Calculated properties

Crystal	Symmetry	Theory	Remark	Formation energy [eV/atom]	experiment
Sn2GeSeTe2	P3m1	DFT (LDA)	-	-0.22	-
Tl6TeO6	R-3	DFT-PBE	-	-0.79	-
Sc2AlN3	I4/mmm	DFT (r2SCAN)	doubtful: it includes the strain energy of another functional's geometry	-1.85	-
MgSn2ZnO4	P4mm	SevenNet-0+D3(BJ) (machine-learned potential)	-	-1.57	-
Sr2ZrNbO6	Pmm2	DFT-PBEsol	-	-3.13	-
TiZrO4	P-4m2	WC	doubtful: it includes the strain energy of another functional's geometry	-3.21	TiZrO4 (alloy, Pbcn): formation enthalpy = -2024 kJ/mol (298 K, oxide-melt solution calorimetry)
Ca3ZnO4	R-3m	DFT (r2SCAN)	-	-2.79	-
Al2InBi3	P6/mmm	DFT-PBEsol	-	0.17	-
CrSe2	Pa-3	MACE-MPA-0 (machine-learned potential)	doubtful: it includes the strain energy of another functional's geometry	-0.40	-
Pt6Ge2Si	P-6	DFT-PBEsol	-	-0.47	-
Nb2SSe3	P3m1	DFT (LDA)	doubtful: it includes the strain energy of another functional's geometry	-0.98	-
Mg2CdSnO4	P4mm	MACE-MPA-0 (machine-learned potential)	-	-1.76	-